Simulation summary

r2SCAN+rVV10 run on Cs₂Hf(BO₃)₂ (R3̄m) finished: volume = 15.2 Å³/atom
DFT-r2SCAN run on Mn₂WGa (Fm3̄m) finished: volume = 14.2 Å³/atom
r2SCAN+rVV10 run on C₁₄H₁₆N₂O₃ (P1̄) finished: volume = 8.7 Å³/atom
r2SCAN+rVV10 run on Sr₈Ag₂P (C2/m) finished: volume = 44.5 Å³/atom
r2SCAN+rVV10 run on Na2YGaI6 (R3) finished: volume = 38.3 Å³/atom
r2SCAN+U+rVV10 run on Ca₂MnSnCl₈ (P2/m) finished: volume = 26.6 Å³/atom
DFT-r2SCAN run on CaFeAl₉ (P6₃/mmc) finished: volume = 17.5 Å³/atom
r2SCAN+rVV10 run on Be(BH4)2 (C2/c) finished: volume = 7.8 Å³/atom [measured: Be(BH4)2 (I41cd): volume 9.59 Å³/atom (diffraction)]
DFT-r2SCAN run on Sc₇Cl₁₂ (R3) finished: volume = 23.0 Å³/atom
r2SCAN+rVV10 run on Ba₁₂Pd₅Ag (C2/m) finished: volume = 45.9 Å³/atom
DFT-r2SCAN run on Y₃Ga₃AlGe₂ (P6̄2m) finished: volume = 20.3 Å³/atom
DFT-r2SCAN run on Pd₂Ag₂Zn (I4/mmm) finished: volume = 15.4 Å³/atom
DFT-r2SCAN run on MgTiNi₂Bi₂ (I4̄2d) finished: volume = 19.0 Å³/atom
DFT-r2SCAN run on FeCo2Ge4 (C2/m) finished: volume = 14.5 Å³/atom
DFT-r2SCAN run on LiRuSn₄ (I4/mcm) finished: volume = 20.7 Å³/atom [measured: volume 20.43 Å³/atom (diffraction)]
r2SCAN+rVV10 run on SrCa₂MgBr₈ (P2/m) finished: volume = 31.6 Å³/atom
DFT-r2SCAN run on Li₂CaAu₂As₂ (R3̄m) finished: volume = 18.7 Å³/atom
DFT-r2SCAN run on Pd₆InSb (P6̄m2) finished: volume = 16.1 Å³/atom
r2SCAN+rVV10 run on KPb₂LaCl₈ (Pmmm) finished: volume = 28.4 Å³/atom
r2SCAN+U run on Li₅PuO₅ (C2/m) finished: volume = 10.9 Å³/atom
DFT-r2SCAN run on full-Heusler Co₂TiGe finished: volume = 12.2 Å³/atom
r2SCAN+U run on Cu₂ScCrO₄ (P3̄m1) finished: volume = 11.8 Å³/atom
DFT-r2SCAN run on Li3Tl (Fm-3m) finished: volume = 18.3 Å³/atom [measured: volume 18.55 Å³/atom (diffraction)]
DFT-r2SCAN run on LaCo₉Ge₄ (I4/mcm) finished: volume = 13.4 Å³/atom
r2SCAN+rVV10 run on Pu2Cl3F (C2/m) finished: volume = 24.6 Å³/atom
r2SCAN+rVV10 run on C₅H₅CuIN₃O₂ (P2₁/c) finished: volume = 11.4 Å³/atom [measured: volume 12.17 Å³/atom (298 K, diffraction)]
DFT-r2SCAN run on Zn₅Ga₂ (Ibam) finished: volume = 15.9 Å³/atom
DFT-r2SCAN run on CaTaVIr2 (I-4m2) finished: volume = 19.4 Å³/atom
r2SCAN+rVV10 run on Cs₂Rb₃H₅ (C2/m) finished: volume = 28.5 Å³/atom
r2SCAN+U run on BaW₆O₁₈ (P6mm) finished: volume = 14.4 Å³/atom
r2SCAN+rVV10 run on Tl₂CdUS₄ (P2/m) finished: volume = 25.2 Å³/atom
DFT-r2SCAN run on Ba₂SiS₈O₂₈ (P2₁/c) finished: volume = 15.9 Å³/atom